First-principles data

Task: estimate the r²SCAN result for Na3MnO4 (space group Pmn2_1) (remark: the magnetic order is undecided).
Answer: highest magnetic moment on any atom 1.47 Bohr magnetons, μ0M 0.20 T and ferromagnetic stabilization energy relative to the lowest competing magnetic order 0.0 meV per magnetic atom

Task: estimate the r2SCAN with spin-orbit coupling result for Sr2InTaO6 (space group P21/c).
Answer: valence-band-edge spin splitting calculated with r²SCAN 0.000 meV, Rashba parameter at the VBM (r2SCAN) 0.00 eV Å, spin splitting at the bottom of the conduction band with the r2SCAN meta-GGA 0.000 meV, r²SCAN conduction-band-edge Rashba constant 0.00 eV Å and r2SCAN VBM valley splitting 0.000 meV

Q: What does GGA-PBE give for CaBe2B2N4 (space group P4/m)?
A: The total magnetic moment per atom is 0.00 μB per atom.

Task: estimate the r²SCAN result for ScHfRh6Be (space group F-43m).
Answer: formation energy from the elements -0.71 eV atom⁻¹

Task: estimate the r2SCANh result for Zn2SiS4 (space group Pmc2_1).
Answer: formation energy from the elements -0.91 eV atom⁻¹

Q: What does r²SCAN give for CoZr2NbS6 (space group P6_322)?
A: The formation energy from the elements is -1.38 eV atom⁻¹.

Q: What does r²SCAN give for Cs2Mn3Se4 (space group Ibam)?
A: The crystal density is 4.62 g/cm3, the energy above the lowest-energy combination of other phases is -90 meV/atom and the cohesion energy is 3.59 eV atom⁻¹.

Q: What does HSE give for Ba2FeO3 (space group Immm)?
A: The total magnetic moment per atom is 0.00 μB per atom.

Task: estimate the HSE result for KAgBi2S4 (space group Cmc2_1).
Answer: calculated band gap 1.64 eV

Task: estimate the r2SCAN+U result for Li2V2O5(SO4) (space group Cc) (no spin).
Answer: calculated band gap 2.18 eV

Q: What does r2SCAN+U give for MnFeF4 (space group P2/m)?
A: The volume is 12.6 Å^3/atom.

Q: What does r2SCAN+rVV10 give for Ra2TiTcO6 (space group Amm2)?
A: The calculated smallest direct band-gap energy Eg,dir is 1.55 eV.

Q: What does r²SCAN give for K4Na2Ir2O7 (space group C2/m)?
A: The crystal density is 4.47 g/cm3, the energy above the lowest-energy combination of other phases is 36 meV/atom and the cohesion energy is 4.00 eV atom⁻¹.

Task: estimate the GGA-PBE result for rock-salt SrTe.
Answer: crystal density 4.71 g/cm3 and cohesion energy 3.76 eV atom⁻¹
When it is measured, the density is 4.83 g/cm³ (rock-salt) and the cohesive energy is 165 kcal/mol.

Task: estimate the r²SCAN result for Fe4O5 (space group Cmcm).
Answer: formation energy from the elements -1.50 eV atom⁻¹

Task: estimate the r2SCAN+D4 result for BiHg3Se4Br (space group P6_3mc).
Answer: total magnetic moment per atom 0.00 μB per atom

Q: What does r2SCAN+D4 give for AsO2Cl3 (space group Pc)?
A: The formation energy from the elements is -0.61 eV atom⁻¹.

Q: What does r²SCAN give for Mo3Pt (space group P6_3/mmc)?
A: The volume is 15.5 Å^3/atom.
As measured, Mo3Pt (Pm-3n) has a volume of 15.50 Å³/atom (diffraction).

Task: estimate the r²SCAN result for La4B2Cl5 (space group Immm) (no spin).
Answer: volume 26.9 Å^3/atom

Task: estimate the r2SCAN+U result for NaCoF3 (space group R3c).
Answer: formation energy from the elements -2.62 eV atom⁻¹

Task: estimate the r²SCAN result for FeCoNi2Al4 (space group P4/mmm).
Answer: volume 11.8 Å^3/atom

Q: What does PBEsol+DMFT at 600 K give for cubic LaTiO3 (double counting: following, kelvin: 600)?
A: The smaller of the magnetic-ion shares of the valence and conduction band edge states in DMFT, taken as 0 when no gap exists or a wide band sets it is 0.0 %.

Task: estimate the rev-vdW-DF2 result for β-PbO (space group Pbcm).
Answer: crystal density 9.33 g/cm3 and energy above the lowest-energy combination of other phases -188 meV/atom
In experiments on it, the density is 9.6 g/cm³ (β, orthorhombic (massicot)).

Q: What does r²SCAN give for Pt2ZrIn (space group P63/mmc)?
A: The volume is 18.7 Å^3/atom.